DFT results

[PBE] GeSi2O6 (space group C222), ε_biax = +1.5% in the (001) plane: lattice constant a = 5.240 Å, lattice parameter b = 9.233 Å, cell length c = 5.587 Å, density ρ = 2.763 g/cm^3, nearest-neighbor distance averaged over all atoms = 1.640 Å, shortest Ge nearest-neighbour distance = 1.748 Å
[PBEsol] Ba3SrTa2O9 (space group P-3m1), ε_biax = -1.6% in the (11-20) plane: lattice constant a = 5.856 Å, cell length c = 7.499 Å, density ρ = 7.394 g/cm^3, nearest-neighbor distance averaged over all atoms = 2.156 Å, shortest Sr nearest-neighbour distance = 2.319 Å, maximum first-shell Sr–neighbour separation r_max = 2.357 Å [expt.: unstrained Ba3SrTa2O9 (P-3m1): a = 5.95, c = 7.47 Å (powder)]
[rev-vdW-DF2] TaMoS3Se (space group P3m1), -1% uniaxial strain along [1-100]: lattice constant a = 3.254 Å, cell length c = 12.46 Å, density ρ = 6.526 g/cm^3, nearest-neighbor distance averaged over all atoms = 2.457 Å, shortest Ta nearest-neighbour distance = 2.443 Å, maximum first-shell Ta–neighbour separation r_max = 2.586 Å
[PBEsol] LiBiCr4O8 (space group Imm2): lattice constant a = 6.089 Å, lattice parameter b = 6.090 Å, cell length c = 8.363 Å, density ρ = 5.910 g/cm^3, nearest-neighbor distance averaged over all atoms = 2.007 Å